Benchmark for K2SnCl4·H2O (Pnma)

Volume. In the lab it is 22.12 Å³/atom (100 K, diffraction). Calculations give 22.78 Å³/atom with r²SCAN and 21.52 Å³/atom with r2SCAN+rVV10.